Computed values

| crystal | space group | case | theory | remark | result | measured |
|---|---|---|---|---|---|---|
| tetragonal Mn2Na2AsSb | P4mm | - | PET-OMat-S (machine-learned potential) | doubtful: it relaxed to a cell whose proportions differ from the given one's by over 8% | Hill-averaged shear modulus G_H 16.17 GPa; Young's modulus E in the Hill approximation 42.50 GPa; VRH Poisson's ratio 0.315; speed of sound (longitudinal, polycrystalline) 3.523 km s⁻¹; aggregate shear-wave velocity V_S 1.833 km s⁻¹; Debye temperature from elastic wave velocities 223.9 K | - |
| SnGe2Se3 | Cm | - | DFT (PBEsol) | - | atomic volume 23 Å³ per atom | - |
| orthorhombic WO3 | Pbca | uniaxially strained by -1% along [001] | DFT (PBE) | - | maximum distance from O to its first-shell neighbors 2.010 Å | - |
| Mg2Pb2Se3Te | P3m1 | - | DFT (LDA) | - | calculated minimum direct band gap 1.738 eV | - |
| trigonal Ti3S4Se2 | P-3m1 | - | rev-vdW-DF2 | - | density of states at the Fermi level 0.175 states/eV per atom | - |
| trigonal CdPbS2 | P3m1 | at 1 gigapascals | DFT (PBE) | - | atomic volume 30 Å³ per atom | - |
| tetragonal ZrCaO3 | P4mm | in the unit cell of PbZrO3 | GW (G0W0 from PBE) | - | calculated minimum direct band gap 5.248 eV | - |
| orthorhombic Ni2CoCu3P3 | Amm2 | -1.5% equibiaxial strain in (010), other strain components zero | vdW-DF-C09 | - | density of states at the Fermi level 0.491 states/eV per atom; strain energy 6.595 meV atom⁻¹; half-trace of the in-plane stress tensor (compression negative) -6.296 GPa | - |
| hexagonal MoCrB4 | P-6m2 | - | PET-OMat-S (machine-learned potential) | - | atomic volume 9 Å³ per atom | - |
| WCu2S2Se2 | - | atomically thin sheet, biaxially strained in plane by -0.8% | DFT (PBE) | doubtful: the differences between the cells may be largely numerical noise or rounding | electron effective mass m* 1.20 m₀ | - |
| trigonal Pd9Pt2Mn | P-3m1 | in the unit cell of MnPt2Ni9 | DFT (PBEsol) | - | average distance from each atom to its closest neighbor 2.506 Å; average distance from the Pd site to its 12 nearest neighbors 2.527 Å | - |
| tetragonal InAlSb2 | P-4m2 | - | hybrid DFT (HSE06) | - | calculated E_g 1.5 eV | - |
| tetragonal Ni5PtFe6 | P4/mmm | uniaxially strained by +1.6% along [110] | EAM (force field) | - | atomic volume 11 Å³ per atom | - |
| CsSnI2Br perovskite | P4/mmm | -0.75% uniaxial strain along [100] | DFT (PBEsol) | - | strain energy 0.409 meV atom⁻¹; stress along the uniaxial loading direction (positive for tension) -0.348 GPa | - |
| SnHf2S6 | - | atomically thin sheet | DFT (PBEsol) | - | average distance from each atom to its closest neighbor 2.514 Å; thickness d from the bottommost to the topmost atom 3.116 Å; lattice constant a 3.608 Å; cell length b 18.91 Å; average distance from the Sn site to its 6 nearest neighbors 2.572 Å | - |
| rhombohedral PtRh | R-3m | under biaxial strain of -1.6% in the (0001) plane | DFT (PBEsol) | - | lattice constant a 2.684 Å; c 13.46 Å; D_calc 17.67 g/cm^3; average distance from each atom to its closest neighbor 2.684 Å; minimum first-shell distance around Rh 2.684 Å; maximum distance from Rh to its first-shell neighbors 2.727 Å | - |
| Mo2Se3S | - | atomically thin sheet | DFT (PBE) | - | ΔH_f -0.7 eV/atom | - |
| Al6P5N | P31m | +2.4% biaxial strain in the (0001) plane | DFT (PBE) | - | atomic volume 20 Å³ per atom | - |
| orthorhombic TiHf2ZrS8 | C222 | +3% strain along the [001] axis, no transverse cell relaxation | PET-OMAD-S (machine-learned potential) | - | strain energy 9.089 meV atom⁻¹; stress along the uniaxial loading direction (positive for tension) 4.344 GPa | - |
| TiMoRu2 | P4/mmm | - | DFT (PBE) | - | atomic volume 15 Å³ per atom | - |
| tetragonal NiPdGe | P4/nmm | - | SevenNet-l3i5 (machine-learned potential) | - | atomic volume 14 Å³ per atom | - |
| rhombohedral ZnMgO2 | R-3m | uniaxially strained by -3% along [0001] | PBEsol+D3(BJ) | - | calculated E_g 2.9 eV | ZnMgO2 (alloy, P63mc): band gap = 4.5 eV (film) |
| rhombohedral In2S3 | R-3m | uniaxially strained by -1% along [1-100] | DFT (LDA) | - | atomic volume 21 Å³ per atom | unstrained In2S3 (R-3c): volume = 21.83 Å³/atom (diffraction) |
| orthorhombic PdTiSi4 | F222 | at 20 gigapascals | DFT (PBEsol) | - | electronic density of states near the Fermi level (within about 0.2 eV) 0.535 states/eV per atom | - |
| ScGa2AlN4 | Cm | - | DFT (PBE) | doubtful | electron effective mass m* 0.45 m₀ | - |
| cubic SnNiCuAg | F-43m | - | DFT (PBE) | - | atomic volume 16 Å³ per atom | - |
| tetragonal TaHf2C3 | I4/mmm | - | DFT (PBE) | - | atomic volume 12 Å³ per atom | - |
| α-Mg3Sb2 | - | uniaxially strained by +1.6% along [0001] | PET-OMat-S (machine-learned potential) | - | lowest zone-centre optic mode frequency (negative when imaginary) 70.87 1/cm | - |
| orthorhombic VCdO3 | Pnma | - | DFT (r2SCAN) | - | magnetic moment per atom 0.2 Bohr magnetons per atom | net moment = 0.2 μB/atom (roughly, at 2 K, by SQUID magnetometry, on a polycrystal) |
| rhombohedral GaSc3O6 | R3 | under biaxial strain of +3% in the (11-20) plane | vdW-DF | doubtful | reciprocal of the direction-averaged inverse hole effective mass 1.371 m₀ | - |
| monoclinic NbTaY2O8 | C2 | - | PW91 | - | calculated minimum direct band gap 3.890 eV | - |
| SnGe2WO8 | Cmm2 | - | SCAN | - | electronic density of states near the Fermi level (within about 0.4 eV) 0.188 states/eV per atom | - |